Simulation summary

1. Rb2K2SeS in Pmn21, No. 31, +0.5% biaxial strain in the (010) plane: DFT-r2SCAN lattice constant a 5.116 Å, lattice constant b 8.357 Å, lattice constant c 9.682 Å, density 2.890 g/cm³, mean distance to the nearest neighbour 3.271 Å, shortest distance from K to its first shell of neighbours 3.167 Å
2. Mg2C3 in C2/m, No. 12, +1.2% uniaxial strain along [001]: DFT-HSE06 lattice constant a 4.762 Å, lattice constant b 4.656 Å, lattice constant c 5.069 Å, density 2.589 g/cm³, mean distance to the nearest neighbour 1.687 Å, shortest distance from C to its first shell of neighbours 1.319 Å [experimental value: Mg2C3 (C2/m): a = 4.831, b = 4.7 Å (synchrotron powder X-ray diffraction, on the paper's own axes); unstrained Mg2C3 (β, monoclinic, C2/m): density = 2.58 g/cm³]
3. KSO4 in P-1, No. 2: DFT-r2SCAN lattice constant a 5.096 Å, lattice constant b 5.518 Å, lattice constant c 7.045 Å, density 2.473 g/cm³, mean distance to the nearest neighbour 1.668 Å, mean distance from S to its 3 nearest neighbours 1.446 Å [experimental value: a = 5.115 Å (single crystal, single-crystal X-ray diffraction, on the paper's own axes), density = 2477 kg/m³ (triclinic, 298 K)]
4. MgCdZn2O4 in Cmmm, No. 65: DFT-PBEsol lattice constant a 6.221 Å, lattice constant b 8.745 Å, lattice constant c 3.084 Å, density 6.561 g/cm³, mean distance to the nearest neighbour 2.140 Å, shortest distance from Mg to its first shell of neighbours 2.092 Å
5. Ag2CdSnSTe3 in Cm, -1% uniaxial strain along [010]: DFT-r2SCAN lattice constant a 8.781 Å, lattice constant b 8.880 Å, lattice constant c 7.725 Å, density 5.730 g/cm³, mean distance to the nearest neighbour 2.616 Å, shortest distance from S to its first shell of neighbours 2.468 Å
6. LiZrPtIn in F-43m: DFT-r2SCAN lattice constant a 6.508 Å, density 9.835 g/cm³, mean distance to the nearest neighbour 2.818 Å
7. BeCdZn2Te4 in R3m, No. 160: DFT-r2SCAN lattice constant a 4.312 Å, lattice constant c 42.73 Å, density 5.520 g/cm³, mean distance to the nearest neighbour 2.599 Å
8. AuZn5 in P-62m, No. 189, -0.5% biaxial strain in the (0001) plane: DFT-r2SCAN lattice constant a 4.763 Å, lattice constant c 4.405 Å, density 10.05 g/cm³, mean distance to the nearest neighbour 2.709 Å, shortest distance from Zn to its first shell of neighbours 2.704 Å, longest distance from Zn to its first shell of neighbours 2.818 Å
9. LaIrZn in P-6m2, No. 187, +1.6% uniaxial strain along [1-100]: DFT-r2SCAN lattice constant a 4.367 Å, lattice constant c 4.061 Å, density 9.982 g/cm³, mean distance to the nearest neighbour 2.721 Å, shortest distance from Ir to its first shell of neighbours 2.495 Å, longest distance from Ir to its first shell of neighbours 2.505 Å
10. ScInN2 in P3m1, -1.5% uniaxial strain along [1-100]: DFT-r2SCAN lattice constant a 3.518 Å, lattice constant c 5.525 Å, density 5.213 g/cm³, mean distance to the nearest neighbour 2.119 Å, shortest distance from In to its first shell of neighbours 2.153 Å, longest distance from In to its first shell of neighbours 2.183 Å
11. GaB2N2P in I-4m2, No. 119, -1.2% biaxial strain in the (001) plane: DFT-PBEsol lattice constant a 2.940 Å, lattice constant c 13.03 Å, density 4.433 g/cm³, mean distance to the nearest neighbour 1.760 Å, shortest distance from Ga to its first shell of neighbours 1.915 Å, longest distance from Ga to its first shell of neighbours 1.915 Å
12. BaCu2GeS4 in P3121, No. 152: DFT-r2SCAN lattice constant a 6.226 Å, lattice constant c 15.46 Å, density 4.466 g/cm³, mean distance to the nearest neighbour 2.377 Å, shortest distance from Ba to its first shell of neighbours 3.158 Å, longest distance from Ba to its first shell of neighbours 4.000 Å [experimental value: a = 6.209 Å (single crystal, 296 K, single-crystal X-ray diffraction); BaCu2GeS4 (trigonal): density = 4.43 g/cm³ (from lattice parameters, X-ray)]
13. MAX-phase V2CGe: DFT-r2SCAN lattice constant a 3.001 Å, lattice constant c 12.04 Å, density 6.596 g/cm³, mean distance to the nearest neighbour 2.177 Å, shortest distance from Ge to its first shell of neighbours 2.604 Å, longest distance from Ge to its first shell of neighbours 2.604 Å [experimental value: a = 3.001, c = 12.25 Å (Cr2AlC type), density = 6.5 g/cm³]
14. BaAgZn2Ga in Imm2, No. 44: DFT-r2SCAN lattice constant a 4.684 Å, lattice constant b 4.756 Å, lattice constant c 10.15 Å, density 6.546 g/cm³, mean distance to the nearest neighbour 2.785 Å, shortest distance from Ag to its first shell of neighbours 2.657 Å
15. Ti6Cd2Cu in Fmmm, No. 69, +2.25% uniaxial strain along [010]: DFT-r2SCAN lattice constant a 3.925 Å, lattice constant b 12.22 Å, lattice constant c 12.91 Å, density 6.176 g/cm³, mean distance to the nearest neighbour 2.771 Å, shortest distance from Cu to its first shell of neighbours 2.761 Å
16. W2Al in I4/mmm, No. 139: DFT-r2SCAN lattice constant a 3.261 Å, lattice constant c 8.769 Å, density 14.05 g/cm³, mean distance to the nearest neighbour 2.695 Å, mean distance from Al to its 10 nearest neighbours 2.785 Å